{"formula": "TiRhAu", "sg": "C2/c", "xc": "PBEsol", "mean atomic volume [Å³/atom]": 15.2}
{"formula": "La2Ag4ZnIn3", "sg": "Amm2", "case": "+4.5% [100]/[010] shear strain", "xc": "HSE06", "E(ε) − E(0) [meV atom⁻¹]": 5.576, "τ_shear [GPa]": 1.539}
{"formula": "PdPtSn2S8", "sg": "P-1", "case": "ε_biax = +3.6% in the (100) plane", "xc": "r2SCAN0", "computed minimum direct band gap [eV]": 2.203}
{"formula": "MgZnSn2As4", "sg": "I-4", "case": "ε_biax = +1% in the (100) plane", "xc": "r2SCAN", "computed energy band gap [eV]": 0.53}
{"formula": "zinc blende CuO", "xc": "LDA", "mean atomic volume [Å³/atom]": 10.7, "measured": "CuO (C2/c): volume 10.13 Å³/atom (diffraction)"}
{"formula": "Sr2Zn2In2CdGa3", "sg": "C2", "xc": "OFR2", "DOS within ~0.4 eV of E_F [states/eV per atom]": 0.331, "mixing energy relative to SrZnInGa2 and SrZnInCd2 in the Imm2 structure [meV atom⁻¹]": 15.12}
{"formula": "YRh", "sg": "P21/m", "xc": "N12", "mean atomic volume [Å³/atom]": 20.6, "measured": "YRh (Pm-3m): volume 19.77 Å³/atom (diffraction)"}
{"formula": "Ti2NiSi", "sg": "P4/mmm", "case": "at the lattice parameters of V2NiSi", "xc": "PBEsol", "DOS within ~0.2 eV of E_F [states/eV per atom]": 0.807, "average Fermi velocity [10⁵ m/s]": 3.931, "max. atomic spin moment m_s [μ_B]": 0.000}
{"formula": "Ba2Rh", "sg": "P63mc", "xc": "PET-OMat-S (machine-learned potential)", "heat of formation [eV per atom]": -0.12}
{"formula": "In3GaSe3S", "sg": "Cm", "case": "pressurized to 4 GPa", "xc": "rVV10", "lowest optical phonon frequency at Γ (imaginary shown as negative) [cm^-1]": 41.89}
{"formula": "SrCdIn2Sn", "sg": "I4mm", "xc": "PBEsol", "product of resistivity and electron mean free path along the c direction [10⁻¹⁶ Ω m²]": 49.61}
{"formula": "Nb2PbC", "sg": "P63/mmc", "xc": "PET-OMat-S (machine-learned potential)", "heat of formation [eV per atom]": -0.31}